Computed values

1. LiGaSe2, (11-20) slab, ~8 Å thick, indexed on the ordered crystal's axes, outermost Se replaced by Te: r²SCAN+D4 E_vac − E_CBM 4.35 eV
2. Sb2OS2 [P4/nmm], sheet, 2 layers: LDA E_vac − E_CBM 4.62 eV
3. (11-20)-oriented ordered CdS0.4Se0.2Te0.4 surface [R3m], 4.3-Å-thick slab: PBEsol E_vac − E_CBM 3.65 eV
4. BiSbTe3 [R3m], atomically thin sheet, 3-layer: PBEsol+D3(BJ) (remark: doubtful) E_vac − E_CBM 4.34 eV
5. (110)-oriented GaAs surface, 8.2-Å-thick slab: PBEsol+D3(BJ)+SOC E_vac − E_CBM 3.99 eV [experiment: electron affinity 4.07 eV (single crystal, (110) face, photoelectric threshold minus gap)]
6. (0001)-oriented hexagonal Na3Sb surface [P63/mmc], 19.1-Å-thick slab: PBE E_vac − E_CBM 2.35 eV [experiment: Na3Sb (hexagonal, P63/mmc): electron affinity 2.5 eV (n-type photocathode)]
7. Janus SnSSe, atomically thin sheet, 1-layer-thick film: PBE0@PBE (remark: doubtful) E_vac − E_CBM 4.81 eV
8. (110)-oriented GaSb surface, 12.8-Å-thick slab: LDA E_vac − E_CBM 4.28 eV [experiment: electron affinity 4.06 eV (single crystal, (110) face, photoelectric threshold minus gap)]
9. (11-20)-oriented BaHfS3 surface [P3m1], 4.4-Å-thick slab: PBE0@PBE E_vac − E_CBM 1.81 eV
10. (001)-oriented rock-salt ZnO surface [Fm-3m], 4.3-Å-thick slab: PBEsol+D3 E_vac − E_CBM 3.80 eV [experiment: ZnO (hexagonal, P63mc): electron affinity 4.57 eV]
11. (010)-oriented SnSi5 surface [Imm2], 5.9 Å film with H-terminated surfaces: PBE E_vac − E_CBM 3.24 eV
12. (010)-oriented Ga2AlAs3 surface [Imm2], 18.1-Å-thick slab: PBEsol E_vac − E_CBM 4.30 eV
13. MoSSe [P-3m1], sheet, 3 layers: PBE+D3(BJ) (remark: doubtful) E_vac − E_CBM 4.58 eV
14. As2S3 [P21/c], atomically thin sheet, 1-layer-thick film: r²SCAN+rVV10 E_vac − E_CBM 3.76 eV
15. AlSb [F-43m], (110) surface, 8.8 Å film: PBE E_vac − E_CBM 4.08 eV [experiment: electron affinity 3.65 eV (single crystal, (110) face, photoelectric threshold minus gap)]
16. (100)-oriented t-ZrO2 surface, 3.6-Å-thick slab: PBEsol E_vac − E_CBM 2.64 eV [experiment: ZrO2 (phase not stated): electron affinity 2.4 eV]
17. Sb2Te3, sheet: HSE06 E_vac − E_CBM 4.32 eV
18. WMo2S3Se3, atomically thin sheet: LDA (remark: doubtful) E_vac − E_CBM 4.18 eV
19. BN [Fmm2], atomically thin sheet, 4-layer: r²SCAN+rVV10 E_vac − E_CBM 1.74 eV [experiment: BN (cubic, F-43m): electron affinity -0.3 eV]
20. (010)-oriented Pb2SnSe2Te surface [Imm2], 12.4-Å-thick slab: PBE E_vac − E_CBM 3.49 eV
21. (111)-oriented cubic SrF2 surface [Fm-3m], 10.2-Å-thick slab: PBE E_vac − E_CBM 1.37 eV
22. In2AlP2As [P3m1], (11-20) surface, 6.2 Å film: PBE E_vac − E_CBM 4.63 eV
23. (110)-oriented K2HgO2 surface [I4/mmm], 8.3-Å-thick slab: LDA E_vac − E_CBM 2.30 eV
24. (110)-oriented zinc-blende ZnS surface [F-43m], 15.4-Å-thick slab: PBE E_vac − E_CBM 3.85 eV [experiment: electron affinity 3.8 eV ((110) face, photoemission ionisation energy minus band gap)]